Calculated properties

scandium lanthanum aluminum oxide ScLaAl₂O₆ [P-3m1, trigonal] / PBE / lowest zone-centre optic mode frequency (negative when imaginary) 103.7 1/cm / mean electronic dielectric constant ε_∞ 4.180 / directionally averaged long-wavelength refractive index 2.044 / signed birefringence (n_ε − n_ω) -0.043
intermetallic Fe₂RhCo [Cmmm, orthorhombic] / PBEsol / net spin moment 2.1 μB/atom
Bi-IV / optB88-vdW / near-Fermi-level density of states (DOS, window half-width ≈ 0.2 eV) 0.545 states/eV per atom
barium zirconium oxide BaZrO₃ [Cmmm, orthorhombic], fixed PbZrO₃ cell / PBEsol / Voigt–Reuss–Hill shear modulus 100.5 GPa / aggregate Young's modulus Y (VRH) 252.0 GPa / ν (Hill average) 0.254 / polycrystalline longitudinal sound velocity 6.925 km s⁻¹ / isotropic aggregate V_S 3.978 km s⁻¹; vs experiment: unstrained BaZrO3 (Pm-3m): Young's modulus = 243 GPa, Poisson's ratio = 0.31; unstrained BaZrO3 (cubic perovskite, Pm-3m): shear modulus = 103 GPa
NbWV2O8 [P2/m], +1% uniaxial strain along [100] / PBE / maximum distance from V to its first-shell neighbors 2.024 Å / mean transverse normal strain -0.390 %
Pb₄SSeTe₂, two-dimensional (2D) nanosheet / rev-vdW-DF2 / ⟨d_NN⟩ 2.939 Å / vertical distance between the top and bottom atoms 9.486 Å / lattice constant a 4.450 Å / Pb-site bond distance averaged over the first neighbor shell 3.007 Å
NiAs-type AuSn, sheared by +1.5% between the [0001] and [11-20] axes / PET-OMat-S (machine-learned potential) / ΔE vs. the undeformed cell 0.357 meV/atom / τ 0.313 GPa
wurtzite ZnSe [P63mc] / HSE06@PBE / calculated lowest direct band-gap energy E_dir 2.421 eV; vs experiment: band gap = 2.8 eV (wurtzite)
lead bismuth telluride PbBi₆Te₁₀ [R-3m, rhombohedral], (0001) biaxial strain, ε = -1.5% / GFN1-xTB (tight binding) / ΔE vs. the undeformed cell 1.871 meV/atom / mean in-plane normal stress in the tension-positive convention -0.663 GPa
strontium titanium manganese oxide Sr₂TiMnO₆ [P4/mmm, tetragonal], sheared by +3% between the [110] and [001] axes / PBE (remark: not the ground state) / largest on-site spin moment 2.586 μB
lead aluminum tin oxide PbAl₂SnO₆ [P4/mmm, tetragonal] / MACE-MPA-0 (machine-learned potential) (remark: without LO-TO splitting) / maximum zone-center phonon frequency (no LO-TO splitting) 679 1/cm
ordered Ga₀.₇₅Al₀.₂₅Sb [P3m1, trigonal] / PET-MAD-S 1.6 (machine-learned potential) / ΔH_f -0.2 eV per atom